Computed values

Task: estimate the PET-OMAD-S (machine-learned potential) result for TaAu₅ (C2/m) (at a pressure of 12 GPa) (remark: without LO-TO splitting).
Answer: top zone-centre optical mode 183 cm-1

Q: What does SevenNet-0 (machine-learned potential) give for WAg₅ (R32)?
A: The elastic stiffness constant C44 is 29.46 GPa, the νH is 0.380, the longitudinal wave velocity of the polycrystalline aggregate is 3.610 km/s, the S-wave velocity of the polycrystalline material is 1.588 km/s and the Debye temperature from elastic constants is 204.1 K.

Q: What does SevenNet-0 (machine-learned potential) give for HfSc₃Ta₄Ga₄ (I4mm) (uniaxial strain ε = -4.5% along [100])?
A: The mean atomic volume is 19.2 Å³/atom.

Task: estimate the HSE result for WCu₅ (R32) (using the WPt₅ cell parameters).
Answer: spin polarization around the Fermi energy 5.12 % and highest spin magnetic moment among all atomic sites 1.711 μ_B

Task: estimate the HSE result for Cu₂Au₃Sn (C2/m) (remark: doubtful: it relaxed to a cell whose proportions differ from the given one's by over 8%).
Answer: D(E) averaged from about 0.4 eV below to about 0.4 eV above EF 0.244 states/eV per atom and highest Γ-point phonon frequency of the simulation cell 152.3 cm-1

Task: estimate the N12 result for ordered TaAs₀.₄P₀.₆ (P-6m2).
Answer: D(E) averaged from about 0.2 eV below to about 0.2 eV above EF 0.133 states/eV per atom

Task: estimate the GAM result for HfPd₂Al (P6₃/mmc).
Answer: ΔEf -0.49 eV atom⁻¹

Q: What does SevenNet-0 (machine-learned potential) give for Mg₂CoSn (P6₃/mmc)?
A: The Hill-averaged shear modulus GH is 31.68 GPa, the Young's modulus E in the Hill approximation is 85.02 GPa, the elastic stiffness constant C11 is 128.0 GPa, the elastic stiffness constant C12 is 89.62 GPa, the elastic stiffness constant C13 is 51.99 GPa and the elastic stiffness constant C33 is 164.1 GPa.

Task: estimate the HSE result for ordered Cs₀.₅K₀.₅Br (R-3m).
Answer: theoretical smallest valence-to-conduction band gap at the same k-point 5.399 eV and directionally averaged hole effective mass (harmonic mean) 1.586 m₀

Task: estimate the SevenNet-0 (machine-learned potential) result for Cu₂MnSnSSe₃ (Cm).
Answer: mean atomic volume 23.3 Å³/atom

Q: What does r2SCAN+D3(BJ) give for RbHS (rubidium hydrogen sulfide) (Cmcm) (ε_biax = +1% in the (001) plane)?
A: The static k value is 5.6.

Task: estimate the GGA-PBEsol result for Ru₂Pt (C2/c).
Answer: mean atomic volume 13.9 Å³/atom

Q: What does r²SCAN give for Ag₃CuCl₄ (I-42m) (ε_biax = +2.4% in the (100) plane) (remark: without LO-TO splitting)?
A: The top zone-centre optical mode is 233 cm-1.

Q: What does GGA-PBEsol give for In₃BN₃P (P3m1) (ε_biax = -1% in the (11-20) plane)?
A: The mean atomic volume is 14.5 Å³/atom.

Task: estimate the optB88-vdW result for L12 Pt₃Sn (Pm-3m).
Answer: ΔEf -0.35 eV atom⁻¹
Experimentally, it has a formation enthalpy of -200 kJ/mol, or -0.52 eV per atom (give or take 0.022, at 298 K, by direct calorimetry).

Q: What does r²SCAN give for Cd2MnSe3 (P63mc) (remark: not the ground state)?
A: The lowest ω_opt(Γ) (< 0 if imaginary) is 21.76 cm-1.